First-principles data

| Compound | Space group | Case | Theory | Remark | Result | expt. |
|---|---|---|---|---|---|---|
| TlFeO3 | R-3c | spins alternating (0001) planes | LAK | - | calculated VBM–CBM gap 0.8 eV | - |
| WMoO6 | Amm2, no. 38 | +2% (001) biaxial strain | DFT (PBE) | - | calculated direct band gap 1.433 eV | - |
| ScNi2Si3 | I4/mmm | - | DFT (PBE) | - | largest local spin magnetic moment μ_spin 0.000 Bohr magnetons | - |
| NiFe | Pmmn, no. 59 | - | DFT (PBEsol) | - | magnetic moment per atom 1.6 μB/atom | Fe0.5Ni0.5 (alloy, Fm-3m): saturation moment per atom = 1.65 μB (magnetisation) |
| cubic KCdF3 | Pm-3m | - | BLYP | - | lowest zone-center optical phonon frequency (negative if imaginary) 16.77 1/cm | - |
| CrTaO4 | I4_1md, no. 109 | ferromagnetic (001) sheets with alternating magnetization | DFT (PBEsol) | - | largest local spin magnetic moment μ_spin 2.644 Bohr magnetons; energy difference ΔE relative to the ferromagnetically initialised solution 9.83 meV per Cr atom | - |
| Cd2Cl3Br | P3m1 | - | GLLB-SC | - | hole effective mass (harmonic mean over directions) 1.188 m_0 | - |
| TaReS3Se | P3m1 | - | PBE+D3(BJ) | - | ΔH_f -0.7 eV/atom | - |
| Cd3SeTe2 | P-3m1 | at 1 GPa | optB86b-vdW | - | mean density of states in a window of roughly ±0.2 eV centred on E_F 0.342 states/eV per atom | - |
| L10 NiPt | P4/mmm, no. 123 | ferromagnetic (110) sheets with alternating magnetization | DFT-LDA | - | magnetic moment per atom 0.0 μB/atom | Ni0.5Pt0.5 (alloy, Fm-3m): saturation moment per atom = 0.22 μB (average moment per atom) |
| fcc Au | - | - | DFT (PBEsol) | - | bulk modulus B 174 GPa | bulk modulus = 173.2 GPa (298 K, isothermal) |
| CdZnSeTe | R3m, no. 160 | -1.6% (0001) biaxial strain | DFT (PBE) | - | strain perpendicular to the (0001) plane 1.108 % | - |
| Sn2GeSi3N8 | Pm | -0.5% biaxial strain in the (001) plane | DFT (PBEsol) | - | calculated direct band gap 1.991 eV | - |
| MoSiC2 | P3m1, no. 156 | - | DFT (PBEsol) | - | Fermi-surface average of v_F 3.589 10⁵ m/s; Hill-averaged shear modulus G_H 101.3 GPa; Young's modulus (Voigt–Reuss–Hill average) 264.2 GPa; elastic constant C11 373.4 GPa; elastic constant C12 149.1 GPa; elastic constant C13 129.8 GPa | - |
| MnWCoNi | Fmmm, no. 69 | -1.5% (001) biaxial strain | DFT-LDA | - | mean atomic volume 11 Å3/atom | - |
| h-ScN | - | under uniaxial strain of -3% in the [0001] direction | DFT (PBEsol) | - | lattice parameter a 3.717 Å; c lattice constant 4.319 Å; ρ 3.789 g cm⁻³; mean NN distance 2.146 Å; smallest first-neighbour distance of scandium 2.146 Å; longest center-to-vertex distance in the Sc coordination polyhedron 2.160 Å | unstrained ScN (B1, Fm-3m): density = 4.21 g/cm³ |
| α-GaPO4 | P3121 | +1.5% biaxial strain in the (0001) plane, other dimensions held | DFT (PBE) | doubtful: the differences between the cells may be largely numerical noise or rounding | hole effective mass (harmonic mean over directions) 5.715 m_0 | - |
| Ni5AgSn2 | Amm2 | - | PET-OMat-S (machine-learned potential) | - | Hill-averaged shear modulus G_H 52.55 GPa; Young's modulus (Voigt–Reuss–Hill average) 140.9 GPa | - |
| WNi | P4/mmm, no. 123 | -1.2% (001) biaxial strain | DFT (PBE) | - | mean atomic volume 13 Å3/atom | - |
| SbCrO3 | P4mm, no. 99 | - | rev-vdW-DF2 | - | calculated VBM–CBM gap 0.0 eV | - |
| Ba4Y2ScSbSe10 | Cm, no. 8 | - | PET-OMat-S (machine-learned potential) | - | lowest zone-center optical phonon frequency (negative if imaginary) 24.26 1/cm | - |
| full-Heusler TiAlRu2 | - | - | PET-MAD-S 1.6 (machine-learned potential) | - | bulk modulus B 191 GPa | - |
| Ba2Cd2BiAsF2 | P4mm, no. 99 | +0.5% (001) biaxial strain | DFT (PBE) | - | hole effective mass (harmonic mean over directions) 0.250 m_0; E(ε) − E(0) 0.287 meV atom⁻¹; mean biaxial stress (tension positive) 0.349 GPa | - |
| GaAl4As5 | R3m, no. 160 | under uniaxial strain of +1.2% in the [0001] direction | DFT (PBEsol) | - | lattice parameter a 4.006 Å; c lattice constant 49.74 Å; ρ 3.980 g cm⁻³; mean NN distance 2.461 Å; smallest first-neighbour distance of arsenic 2.459 Å; longest center-to-vertex distance in the As coordination polyhedron 2.478 Å | - |